Computed values

BaCoS2O8 (C2/m, No. 12) by r2SCAN => lowest optical phonon at the zone centre (negative if imaginary) -353.2 cm⁻¹
TaNbCo6Al4 (I4/mmm, No. 139), -2.25% equibiaxial strain in (001), other strain components zero by MACE-MPA-0 (machine-learned potential) (remark: without LO-TO splitting) => top optical phonon 413 cm-1
Au3TaSe4 (P-43m) by TPSSh => calculated smallest direct gap 1.718 eV
V7Pt (I4/mmm) by PBEsol => elastic constant C33 368.1 GPa, elastic constant C44 73.86 GPa, Poisson's ratio (Hill average) 0.329, longitudinal speed of sound in a polycrystal 6.186 km/s, transverse speed of sound in a polycrystal 3.123 km/s, elastic Debye temperature 442.6 K
LiBiCl6 (P312, No. 149) by PET-MAD-S 1.6 (machine-learned potential) => shear modulus (Hill average) 7.53 GPa, Young's modulus (Hill average) 19.46 GPa, elastic constant C11 32.06 GPa, elastic constant C12 9.66 GPa, elastic constant C13 5.42 GPa, elastic constant C33 35.17 GPa
Cd2Zn3O5 (Cm, No. 8) by r²SCAN0 => volume 13.2 Å³/atom
pyrite-type GeN2 by PBEsol => lowest optical phonon at the zone centre (negative if imaginary) 215.9 cm⁻¹, mean lattice thermal conductivity at 300 K 71.34 W/(m K), mean lattice thermal conductivity at 300 K with a single isotope of each element 79.21 W/(m K)
Li2O (Fm-3m) by r²SCANh => calculated band gap 6.59 eV; vs expt.: optical gap 6.6 eV (optical absorption)
HgAg2I4 (I-42m, No. 121) by PBEsol => volume 36.1 Å³/atom; vs expt.: HgAg2I4 (I-4): volume 36.01 Å³/atom (diffraction)
TaNbN2 (P31m) by LDA (remark: doubtful: it includes the strain energy of another functional's geometry) => energy of formation -1.78 eV/atom
MgZn2Te3 (P-3m1, No. 164) by MACE-MPA-0 (machine-learned potential) => volume 24.8 Å³/atom
Be5Hf (P6/mmm, No. 191) by PBEsol => density of states within about 0.2 eV of the Fermi level 0.251 states/eV per atom, shear modulus (Hill average) 122.4 GPa, Young's modulus (Hill average) 282.0 GPa, elastic constant C11 268.6 GPa, elastic constant C12 87.43 GPa, elastic constant C13 54.39 GPa
YRu2In2C (P4/mmm, No. 123) by HSE06 => bulk modulus 148 GPa
CdPtSn2O6 (Cmmm, No. 65), -1.5% uniaxial strain parallel to [001] by r2SCAN => volume 12.5 Å³/atom
MoZnB4 (Immm) by PBEsol => density of states within about 0.2 eV of the Fermi level 0.308 states/eV per atom, shear modulus (Hill average) 118.9 GPa, Young's modulus (Hill average) 307.9 GPa, Drude plasma energy (mean over directions) 4.155 eV, resistivity times mean free path, ρλ (mean over directions) 13.20 10⁻¹⁶ Ω m², Poisson's ratio (Hill average) 0.295
MoHfTaC3 (Imm2, No. 44) by r2SCAN => density 12.09 g/cm³, mean distance to the nearest neighbour 2.224 Å, lattice constant a 3.165 Å, lattice constant b 4.488 Å, lattice constant c 9.499 Å, mean distance from the Mo site to its 6 nearest neighbours 2.243 Å
Sn5Si2C (P3m1, No. 156), at a pressure of 4 GPa by r2SCAN => lowest optical phonon at the zone centre (negative if imaginary) 30.57 cm⁻¹
chalcopyrite CuGaS2 (I-42d), -3% uniaxial strain along [110], other dimensions held by r2SCAN => energy relative to the unstrained cell 8.046 meV/atom, uniaxial stress, positive in tension -4.707 GPa
Si5C4Ge (I-4m2, No. 119) by PET-MAD-S 1.6 (machine-learned potential) => energy of formation -0.07 eV/atom
YScAlN3 (P3m1, No. 156) by LAK => mean electron mass 0.34 m_e
Ag2B2Te3Se (C2, No. 5) by PBEsol => transverse speed of sound in a polycrystal 1.891 km/s, elastic Debye temperature 225.3 K
cristobalite-type BAsO4 (I-4, No. 82), +1.2% biaxial strain parallel to (110) by r2SCAN => energy relative to the unstrained cell 1.056 meV/atom, mean in-plane stress, positive in tension 1.625 GPa
ZrTiPd2Cu2In2 (P-4m2) by PBEsol => volume 16.1 Å³/atom
SrCu2O2 (I41/amd, No. 141), -1% uniaxial strain parallel to [001] by PET-OMAD-S (machine-learned potential) => energy relative to the unstrained cell 0.618 meV/atom, uniaxial stress, positive in tension -1.349 GPa